{"formula": "monoclinic Hg3AsCl3", "sg": "Pm", "xc": "GAM", "volume [Å³ per atom]": 33}
{"formula": "CoRu2Pd3", "sg": "R32", "xc": "SevenNet-0 (machine-learned potential)", "volume [Å³ per atom]": 14}
{"formula": "stannite Cu2HgGeS4", "case": "(100)-plane biaxial strain: +1%", "xc": "r2SCAN+D3(BJ)-ATM+SOC", "volume [Å³ per atom]": 20, "lab value": "unstrained Cu2HgGeS4 (I-42m): volume 19.84 Å³/atom (diffraction)"}
{"formula": "orthorhombic Ni5Al6", "sg": "Immm", "xc": "SCAN", "volume [Å³ per atom]": 12}
{"formula": "rhombohedral K2BaSnI6", "sg": "R3", "case": "under 1 GPa pressure", "xc": "PET-OMat-S+D3(BJ) (machine-learned potential)", "volume [Å³ per atom]": 44}
{"formula": "tetragonal TaAsTe", "sg": "P4/nmm", "xc": "PBEsol", "volume [Å³ per atom]": 22}
{"formula": "triclinic Ni4Al5", "sg": "P-1", "xc": "r²SCAN", "volume [Å³ per atom]": 12}
{"formula": "WAg", "sg": "Pm-3m", "case": "at 9 GPa", "xc": "r²SCAN", "volume [Å³ per atom]": 16}
{"formula": "rhombohedral In2Ga2Sb3As", "sg": "R3m", "xc": "MS0", "volume [Å³ per atom]": 30}
{"formula": "tetragonal Sr2CrTaO6", "sg": "I4/m", "xc": "PET-OMat-S (machine-learned potential)", "remark": "not the ground state", "volume [Å³ per atom]": 13}
{"formula": "orthorhombic CS2", "sg": "Cmce", "xc": "PET-MAD-S 1.6+D3(BJ) (machine-learned potential)", "volume [Å³ per atom]": 25}
{"formula": "monoclinic HfTiVTa2C5", "sg": "Pm", "case": "(001)-plane biaxial strain: +0.8%", "xc": "PBEsol", "volume [Å³ per atom]": 11}
{"formula": "hexagonal InAlS3", "sg": "P63/mmc", "case": "(10-10)-plane biaxial strain: -2%", "xc": "PET-MAD-S 1.6 (machine-learned potential)", "volume [Å³ per atom]": 20}
{"formula": "orthorhombic MgCuHfO4", "sg": "Imma", "xc": "MACE-MPA-0 (machine-learned potential)", "volume [Å³ per atom]": 12}
{"formula": "monoclinic C2H12F6N6Ti", "sg": "C2/m", "case": "(001)-plane biaxial strain: +1.2%", "xc": "r2SCAN+D3(BJ)", "volume [Å³ per atom]": 10}
{"formula": "tetragonal Sc3Zn4", "sg": "I4/mmm", "xc": "r²SCAN", "volume [Å³ per atom]": 18}
{"formula": "ZnPb4Se5", "sg": "R-3m", "xc": "PBEsol", "volume [Å³ per atom]": 26}
{"formula": "tetragonal Cs2AuH5", "sg": "I4mm", "case": "(001)-plane biaxial strain: -2%", "xc": "PBEsol", "volume [Å³ per atom]": 22}
{"formula": "tetragonal Co4PtNi4", "sg": "I4/mmm", "xc": "PBEsol", "volume [Å³ per atom]": 11}
{"formula": "tetragonal Cu3NS4", "sg": "I-42m", "xc": "HSE06", "volume [Å³ per atom]": 16}
{"formula": "RhFe7", "sg": "Fm-3m", "xc": "r²SCAN", "volume [Å³ per atom]": 13}
{"formula": "Ti5Mo4Cu", "sg": "P4/mmm", "xc": "PET-OMat-S (machine-learned potential)", "volume [Å³ per atom]": 16}
{"formula": "orthorhombic AgAlS2", "sg": "Ama2", "xc": "LDA", "volume [Å³ per atom]": 20, "lab value": "AgAlS2 (P3m1): volume 18.14 Å³/atom (diffraction)"}
{"formula": "rhombohedral TaNbV2S6", "sg": "R3", "xc": "PBEsol", "volume [Å³ per atom]": 16}